DFT results

Formula	Symmetry	Case	lab value	Theory	Remark	Result
SrCuO2	Cmcm	+3.6% shear strain between [010] and [001]	unstrained SrCuO2 (Cmcm): highest zone-centre phonon = 580 cm⁻¹ (single crystal, polarized far-infrared reflectivity fit)	PET-OMat-S (machine-learned potential)	without LO-TO splitting	ω_max(Γ) 555 cm-1
Hg2MgS3	Cc	+1.2% uniaxial strain along [010]	-	B3PW91	-	theoretical minimum direct band gap 1.876 eV
GaAlSSe2	Cc	-3% biaxial strain in the (001) plane	-	r2SCAN	-	V/N 23.0 Å^3/atom
ZnNiNa2O4	P2/m	+2.4% uniaxial strain along [100], other dimensions held	-	HSE06	doubtful	theoretical bandgap energy 1.14 eV
Na3Ag2AuF6	C2/m	-	-	LDA	-	V/N 13.6 Å^3/atom
AlPt2W	P4/mmm	-	-	r2SCAN	-	min. optical phonon freq. at Γ (imag. as negative) 77.61 cm-1
InNaP2Se3S3	P1	-	-	PET-OMat-S+D3(BJ) (machine-learned potential)	-	Hill shear modulus 14.57 GPa; polycrystalline Young's modulus (Hill) 36.34 GPa; Poisson's ratio νH in the Hill approximation 0.247
stannite SnZnCu2S4	-	+0.75% uniaxial strain along [100]	-	N12	-	strain-induced change in total energy 0.140 meV atom⁻¹; uniaxial stress (tension positive) 0.410 GPa
AlB2-type MgB2	P6/mmm	-	-	PBEsol	-	ρλ along the c-axis 10.59 10⁻¹⁶ Ω m²
RhAgCs2Cl6	Fm-3m	-	-	LDA	-	formation enthalpy -1.39 eV per atom
AgScSr2O4	P4/mmm	-	-	MACE-MPA-0+D3(BJ) (machine-learned potential)	without LO-TO splitting	ω_max(Γ) 645 cm-1
GeSi10C	P3m1	-3% biaxial strain in the (0001) plane, other dimensions held	-	LAK	-	strain-induced change in total energy 28.06 meV atom⁻¹; half-trace of the in-plane stress tensor (compression negative) -8.332 GPa
HfLi2Sr2Se5	C2/m	-	-	PBEsol	-	min. optical phonon freq. at Γ (imag. as negative) 33.27 cm-1
ZnLa3Mg2	Cmmm	-	-	r2SCAN	-	Drude ħω_p (rms average over x, y and z) 3.234 eV; ρ × λ (directional average) 17.75 10⁻¹⁶ Ω m²
RaNa4P2	R-3m	-3% uniaxial strain along [1-100]	-	HSE06	-	theoretical bandgap energy 1.31 eV
Cd6SeS3Te2	C2	-	-	LDA	doubtful: it includes the strain energy of another functional's geometry	mixing energy relative to Cd3Se2Te and Cd3S2Te in the I-4m2 structure 1.115 meV atom⁻¹
Mn3HgSeTe3	P3m1	-	-	PBEsol	not the ground state; without LO-TO splitting	ω_max(Γ) 219 cm-1
ordered Mg0.5Cd0.5Se	R3m	-	-	PET-OMat-S (machine-learned potential)	-	formation enthalpy -0.94 eV per atom
SrFeRhP2	I-4m2	-	-	SevenNet-0 (machine-learned potential)	-	V/N 17.9 Å^3/atom
BiLaK2S4	P2/m	-	-	LDA	-	V/N 26.5 Å^3/atom
PtAl4Si	P4/mmm	-	-	r2SCAN+rVV10	-	formation enthalpy -0.50 eV per atom
CaGeTe2	P4/mmm	-	-	r2SCAN	-	average electron effective mass 0.09 m₀
ordered Hf0.5Ti0.5Ir	Imma	-	-	r2SCAN	-	formation enthalpy -0.95 eV per atom
GaInZnTe2Se2	C2	-	-	PBEsol+U+D3(BJ)-ATM	-	directional harmonic mean hole mass ⟨1/mh*⟩⁻¹ 0.154 m₀; Hill shear modulus 20.92 GPa; polycrystalline Young's modulus (Hill) 53.45 GPa; highest Γ-point phonon frequency of the simulation cell 231.9 cm-1; mixing energy relative to ZnIn2Te2Se2 and ZnGa2Te2Se2 in the C2 structure 5.399 meV atom⁻¹; Poisson's ratio νH in the Hill approximation 0.278
AlCuMg2Se4	I-42m	+1.5% biaxial strain in the (100) plane	-	PBEsol	-	min. optical phonon freq. at Γ (imag. as negative) 63.37 cm-1
ZrBaAs2	P6_3/mmc	-	-	optB88-vdW	-	formation enthalpy -1.18 eV per atom
Ag3Cu2Sr	R3m	-	-	PBEsol	-	formation enthalpy 0.03 eV per atom
ordered Cd0.5Zn0.5S0.75Se0.25	Amm2	-	-	r2SCAN	-	formation enthalpy -0.86 eV per atom
Zn2AcPN4	I-42m	+2.25% biaxial strain in the (100) plane	-	r2SCAN+rVV10	-	V/N 12.7 Å^3/atom
In3Al2N4Sb	R3m	-	-	HSE06	-	formation enthalpy -0.30 eV per atom
ordered Sn0.5Ge0.25Si0.25	P3m1	-	-	OFR2	-	average DOS within approximately ±0.2 eV of the Fermi level 0.153 states/eV per atom
VRb2Cl3F	Immm	+1.6% uniaxial strain along [001]	-	PBE0-1/3	not the ground state	magnetization M 0.43 μB per atom